First-principles data

DSH run on PbIn₂I₄ (space group C2/m) finished: computed electronic band gap = 2.56 eV
HSE06 run on Cd₂HgS₃ (space group I4̄m2) finished: computed electronic band gap = 1.49 eV
DSH run on zincblende MgTe, -2.4% uniaxial strain along [001] finished: computed electronic band gap = 3.67 eV [experimental value: unstrained MgTe (F-43m): band gap 3.6 eV]
GW (G0W0@r2SCAN) run on zinc-blende CdS (space group F4̄3m), +3% shear strain between [110] and [001] finished: computed electronic band gap = 2.17 eV [experimental value: unstrained CdS (cubic, F-43m): band gap 2.5 eV (298 K)]
HSE06 run on ZnCdTe2 (space group P-4m2), 2 + 2 superlattice finished: computed electronic band gap = 1.79 eV
HSE03 run on Cu₂BaS₂ (space group I4₁/amd), -1% biaxial strain in the (001) plane finished: computed electronic band gap = 2.50 eV [experimental value: unstrained Cu2BaS2 (α, Pnma): band gap 2.3 eV]
HSEsol run on InPd₃ (space group Pm3̄m), +0.8% uniaxial strain along [110] finished: computed electronic band gap = 0.00 eV
HSE06 run on GaIn₄PAs₄ (space group R3m), +4.5% biaxial strain in the (0001) plane, other dimensions held finished: computed electronic band gap = 0.16 eV
WC run on hexagonal SnNi₃, -1.6% biaxial strain in the (10-10) plane finished: computed electronic band gap = 0.00 eV [experimental value: unstrained SnNi3 (P63/mmc): band gap 0 eV (a metal, no gap)]
SG4 run on Au₃W (space group Pmmm) finished: computed electronic band gap = 0.00 eV
DD-PBE0 run on AlInO₃ (space group R3m) finished: computed electronic band gap = 4.61 eV
r2SCANh run on wurtzite ZnO (space group P6₃mc), +1.8% shear strain between [1-100] and [11-20] finished: computed electronic band gap = 2.09 eV [experimental value: unstrained ZnO (P63mc): band gap 3.2 eV (300 K)]
HSE06 run on Ga₅P₄As (space group I4̄m2), on the lattice of Al5P4As finished: computed electronic band gap = 2.20 eV [experimental value: unstrained GaP0.8As0.2 (alloy, F-43m): band gap 2.06 eV (polycrystal, indirect, photovoltaic and luminescence)]
HSE06 run on NbRhGe (space group F-43m), +1.5% uniaxial strain along [110], other dimensions held finished: computed electronic band gap = 1.33 eV
r2SCAN run on AlSc₄AgSe₈ (space group P4̄2m) finished: computed electronic band gap = 1.96 eV
TASK run on Al₃InSb₂As₂ (space group Cm) finished: computed electronic band gap = 1.22 eV
TPSS run on TiHfO₄ (space group P2/c) finished: computed electronic band gap = 2.94 eV [experimental value: TiHfO4 (orthorhombic, Pbcn): optical gap 3.42 eV (film, as deposited, indirect allowed transition, XPS Hf:Ti 0.48:0.52, optical absorption)]
MN15-L run on Ga₂CuRh₃ (space group P3̄m1) finished: computed electronic band gap = 0.00 eV
DD-r2SCANH+SOC run on V₅NbHf₂S₁₂ (space group P1), +3.6% biaxial strain in the (001) plane, other dimensions held finished: computed electronic band gap = 1.16 eV
HSE06 run on SrMg₂AsBi (space group P3m1), on the lattice of CaMg2AsBi finished: computed electronic band gap = 1.28 eV
HSE06 run on B2 CuPd (space group Pm3̄m), at 8 GPa finished: computed electronic band gap = 0.00 eV [experimental value: CuPd (Pm-3m) at ambient pressure: band gap 0 eV (metallic, no gap)]
HSE12s run on ZnN₆ (space group P2₁/c), +1.5% biaxial strain in the (100) plane, other dimensions held finished: computed electronic band gap = 5.09 eV
PBEsol+D3(BJ) run on NaH₂N (space group P4̄2₁m), -1% biaxial strain in the (001) plane finished: computed electronic band gap = 2.84 eV
HSE06 run on Bi₅Al₃Ga₂ (space group I4̄m2) finished: computed electronic band gap = 0.00 eV
PBEsol+D3(BJ) run on BeZnSnSiP4 (space group I-4), on the lattice of BeCdSnSiP4 finished: computed electronic band gap = 0.90 eV
HSE06 run on Al₂ZnV (space group I4̄m2) finished: computed electronic band gap = 0.00 eV
r2SCAN50 run on AlIn₃P₃Sb (space group Pmm2), +1% biaxial strain in the (100) plane finished: computed electronic band gap = 3.31 eV
TASK run on Ga₂O₃ (space group Pnma), on the lattice of Sc2O3 (remark: doubtful: the cells may differ in a second way, such as a distortion that only some of them made, so their differences needn't come from the stated change) finished: computed electronic band gap = 2.44 eV [experimental value: Ga2O3 (phase not stated): band gap 4.8 eV (native surface oxide on Ga)]
HSE06 run on GaInSc₂N₄ (space group R3m), +0.8% uniaxial strain along [0001] finished: computed electronic band gap = 2.09 eV
vdW-DF3-opt2 run on Ca₄Sr₂GeO₈ (space group I4/mmm) finished: computed electronic band gap = 1.89 eV
HSE06 run on Pb₃La (space group R3̄m) finished: computed electronic band gap = 0.00 eV [experimental value: Pb3La (Pm-3m): band gap 0 eV (a metal, no gap)]
DSH run on K2Ba2BiSb (space group P-4m2), -2.25% biaxial strain in the (100) plane finished: computed electronic band gap = 1.90 eV